Task: estimate the r2SCAN result for Sc2Ti3O9 (C2/c).
Answer: volume 10.9 Å3/atom

Q: What does r2SCAN give for Al5Mo7N14 (Cmcm, No. 63)?
A: The rigidity modulus is 205 GPa and the Young's modulus of elasticity is 497 GPa.

Q: What does r2SCAN give for Hf3Ti5Al (P-62c, No. 190)?
A: The ΔHf is -0.08 eV per atom.

Task: estimate the r2SCAN result for NdYGe2 (Pmn21).
Answer: theoretical density 6.57 g/cc, E_compound − E_competing phases 6 meV per atom and N(EF) 0.46 per eV per atom

Q: What does r²SCAN+U give for LiMoO2 (Fd-3m, No. 227)?
A: The ΔHf is -2.05 eV per atom.

Task: estimate the r2SCAN result for Ni2Cu4C (P-3m1, No. 164) (remark: the magnetic order is undecided).
Answer: largest atomic magnetic moment 0.81 Bohr magnetons, μ0M 0.00 T, abs((N_↑ − N_↓)/(N_↑ + N_↓)) at EF 0.00 % and energy change from FM to the most stable non-FM ordering -1 meV per magnetic atom

Q: What does r2SCAN give for a neutral vacancy on the O sublattice (VO) in YZn3AlTi3O12 (R-3, No. 148)?
A: The total magnetic moment difference (cell with one vacancy minus perfect cell) is 0.00 Bohr magnetons.

Q: What does r²SCAN+U give for nickel dichromate (NiCr2O7) (R-3, No. 148)?
A: The ΔHf is -1.54 eV per atom.

Task: estimate the r²SCAN+rVV10 result for CrB2O6 (I-42m).
Answer: theoretical density 2.21 g/cc, E_compound − E_competing phases 128 meV per atom and cohesive energy Ec 5.78 eV per atom

Q: What does HSE06 give for CaCuP (P63/mmc, No. 194)?
A: The theoretical electronic band gap is 0.41 eV.
Experiment gives CaCuP (hexagonal, planar Cu-P sheets, P63/mmc) an optical gap of 2.5 eV (film, optical transmission and reflection).

Q: What does r²SCAN+rVV10 give for CsMgSiTe3 (Pbcn)?
A: The rigidity modulus is 10 GPa and the Young's modulus of elasticity is 25 GPa.

Task: estimate the r²SCAN+rVV10 result for Na2YScTe4 (P-3m1).
Answer: theoretical density 4.78 g/cc and cohesive energy Ec 4.08 eV per atom

Q: What does r2SCAN give for Al2TeS4 (I4/m, No. 87)?
A: The rigidity modulus is 23 GPa and the Young's modulus of elasticity is 52 GPa.

Q: What does r2SCAN give for boron trioxide (B2O3) (Ia-3, No. 206)?
A: The ΔHf is -2.44 eV per atom.
When B2O3 (phase not stated) is measured, the formation enthalpy is -302 kcal/mol (298 K, crystalline).

Q: What does r2SCAN give for LiB2 (P6/mmm, No. 191)?
A: The net magnetization is 0.00 μ_B/atom.

Task: estimate the r2SCAN result for Ga2SbAs (Pmc21).
Answer: volume 25.7 Å3/atom